HSE06 hybrid DFT gives BeHg3Se2Te2 in Pmm2 a theoretical band gap of 0.59 eV.
optB88-vdW gives C3Mo4Si in Pmm2 a volume of 11.7 Å³ per atom.
PET-MAD-S 1.6 (machine-learned potential) predicts that Au4LaPd2 in I4/mmm has a bulk modulus of 122 GPa.
DFT-LDA gives FeGa3 (iron trigallide) in P4_2/mnm (remark: doubtful: it includes the strain energy of another functional's geometry) a formation energy of -0.33 eV per atom. Experimentally, it has a formation enthalpy of -99.2 kJ/mol (powder, 298 K, direct synthesis calorimetry).